Simulation summary

We ran r2SCAN on Ba8 Ge1 O72 Te7 W16 (Cm) and found that its ΔH$_f$ is -2.30 eV/atom.
We ran r2SCAN+rVV10 on Ag1 Ba1 Se3 Y1 (Cmcm) and found that its density ρ is 5.91 g/cm3, its energy above the convex hull of competing phases is -21 meV per atom and its crystal binding energy relative to isolated atoms is 4.78 eV/atom.
We ran r2SCAN on Cu15 Ni2 Y2 (R-3m) and found that its B$_0$ is 138 GPa.
When the (110) surface of Hf2ZnSb3 (P-4m2) is calculated with r2SCAN, the vacuum work function is 4.46 eV.
When N3 Ta1 Zn2 (Cmc2$_1$) is calculated with the study of doping limits (r2SCAN, against HSE06's band edges), the n-type doping limit below the conduction band minimum is 0.30 eV, the p-type doping limit above the VBM is 1.26 eV and the larger of the n-type and p-type doping limits is 1.26 eV.
When a gold atom occupying a copper lattice site in Cu3 Ga1 In2 Se6 (C2) is calculated with the study of a defect (r2SCAN, against HSE06's band edges), the formation energy of the defect with the Fermi level at mid-gap, under growth conditions that favour it is 0.42 eV.
When the (01-15) surface of Hf2TiN2 (R-3m) is calculated with the study of adsorption in HSE06+D4 (starting from r2SCAN's structures), the adsorption energy of hydrogen from HSE06 with the D4 dispersion correction is -1.65 eV.
When interstitial Ga in Zr3Ta2C5 (R-3m) is calculated with r2SCAN (remark: with one C atom pushed out of its site), the relaxation volume of one Ga interstitial is 20.9 Å3.
When Li2 O3 Pb1 (C2/c) is calculated with HSE06, the calculated lowest direct bandgap is 3.03 eV and the calculated band gap in the presence of spin-orbit coupling is 3.00 eV.
When BaSrGdBiO6 (P-1) is calculated with r2SCAN+rVV10, the B$_0$ is 129 GPa.
When a (0001) slab of Bi2 Se4 Sn1 (R-3m) is calculated with HSE06, as a correction to r2SCAN+rVV10, the HSE06-calculated ionization energy (IE) is 5.55 eV and the EA (HSE06) is 4.98 eV.
When orthorhombic GeS (Pnma) is calculated with r2SCAN+D4, the density ρ is 4.09 g/cm3 and the energy above the convex hull of competing phases is 16 meV per atom. As measured, GeS (Pnma) has a density of 4.24 g/cm³ (orthorhombic).
We ran r2SCAN on Y2Ta3Si4 (P21/c) and found that its shear modulus G is 107 GPa and its tensile modulus is 262 GPa.
We ran r2SCAN+rVV10 on the (11-20) surface of ScIn3S6 (R3) (atoms: as cut) and found that its semilocal ionization energy is 6.89 eV and its electron affinity χ from a semilocal functional is 4.99 eV.
When Al2 Te3 (Pmmn) is calculated with optB86b-vdW, the net spin moment is 0.00 μB per atom.
We ran the study of a defect (r2SCAN, against HSE06's band edges, with one trapped carrier's self-interaction removed) on a germanium atom occupying a phosphorus lattice site in Ag1 Mo1 O6 P1 (P2$_1$/c) and found that its formation energy of the defect with the Fermi level at mid-gap, under growth conditions that favour it is 1.62 eV.
We ran r2SCAN+rVV10 on a (110) slab of Al2 Ge1 N4 Zn1 (I-42m) and found that its specific surface energy is 2.48 J m⁻².
We ran r2SCAN+rVV10 on a (010) slab of Cs1 Hg1 Sc1 Te3 (Cmcm) (remark: about 1.8 eV more on a face of like energy) and found that its electron affinity χ from a semilocal functional is 1.46 eV and its semilocal ionization energy is 2.49 eV.
When scheelite-type EuMoO$_4$ is calculated with r2SCAN+U, the shear modulus G is 39 GPa and the tensile modulus is 101 GPa.
When Sb1 Sc5 Te4 (I4/m) is calculated with r2SCAN+rVV10, the calculated energy band gap is 0.00 eV.
We ran r2SCAN on the (211) surface of TaWSi4 (P4/mmm) and found that its specific surface energy is 2.44 J m⁻².
When a (10-11) slab of B2 Ca1 K1 Pt6 (P6/mmm) is calculated with r2SCAN+rVV10, the vacuum work function is 3.26 eV.
We ran an optimally tuned hybrid (PBE-based, with a spin-orbit correction) on Al1 Ga2 N3 (Cmc2$_1$) and found that its offset of the lowest direct gap above the band gap, calculated with the optimally tuned hybrid is 0.00 eV.
When Ca1 Cu1 Ge1 (P-6m2) is calculated with r2SCAN, the B$_0$ is 56 GPa.
When Ca2 O7 V2 (C2/m) is calculated with HSE06, the calculated lowest direct bandgap is 4.94 eV. In the lab, Ca2 O7 V2 (P-1) shows a band gap of 2.67 eV (powder, UV-visible absorption edge).
When Hf1 N4 Y1 Zr2 (Cmmm) is calculated with r2SCAN, the atomic volume is 12.4 Å^3/atom.
We ran r2SCAN on Rb24La7ReSb16O48 (Cm) and found that its density ρ is 4.84 g/cm3, its energy above the convex hull of competing phases is 40 meV per atom and its crystal binding energy relative to isolated atoms is 4.44 eV/atom.
When Ba4 O15 Sr1 Zr5 (R-3m) is calculated with r2SCAN, the shear modulus G is 99 GPa and the tensile modulus is 246 GPa.
When the (010) surface of InAlTe3 (Cc) is calculated with r2SCAN, the specific surface energy is 0.33 J m⁻².
When Se4 Te1 (Cc) is calculated with r2SCAN+D4, the net spin moment is 0.00 μB per atom.
We ran r2SCAN+rVV10 on a (121) slab of Br2 Cl2 Mg1 Na2 (Pbam) and found that its specific surface energy is 0.32 J m⁻².
We ran RPBE on a (10-10) slab of Co8 Sn4 Y3 (P6$_3$mc) and found that its E$_{ad}$ of O using RPBE is -2.316 eV.